First-principles data

Au1 P1 Sr1 (space group P-6m2) / GGA-PBEsol / V/N 22.6 Å³/atom
Cu2 Se1 (space group Pn-3m) / BLYP / V/N 26.0 Å³/atom [lab value: Cu2 Se1 (F-43m): volume 16.60 Å³/atom (diffraction)]
Cs2BiOF5 (space group I4mm) / r2SCAN meta-GGA / V/N 22.6 Å³/atom
Ag1 Cu1 N2 O2 Pb2 (space group Pm) / HSE06 hybrid DFT (remark: doubtful: it relaxed to a cell whose proportions differ from the given one's by over 8%) / V/N 18.8 Å³/atom
CdCu2Zn2Se5 (space group R3m) / GGA-PBEsol / V/N 22.2 Å³/atom
In2 O1 Si1 (space group R-3m) / HSE06 hybrid DFT / V/N 19.0 Å³/atom
MoPt3 (space group Pmmn) / MEAM (force field) / V/N 14.9 Å³/atom
Nb2 Rh3 Ti1 (space group P4/mmm) / r2SCAN meta-GGA / V/N 15.3 Å³/atom
In7 Pd5 (space group I4mm) / SG4 / V/N 20.0 Å³/atom
Ag1 Ca1 Ga1 La1 (space group F-43m) / PET-OMat-S (machine-learned potential) / V/N 26.5 Å³/atom
Ni2AgAl (space group Fmmm) / DFT-LDA / V/N 12.3 Å³/atom
WNi8 (space group I4/mmm) / HISS / V/N 10.8 Å³/atom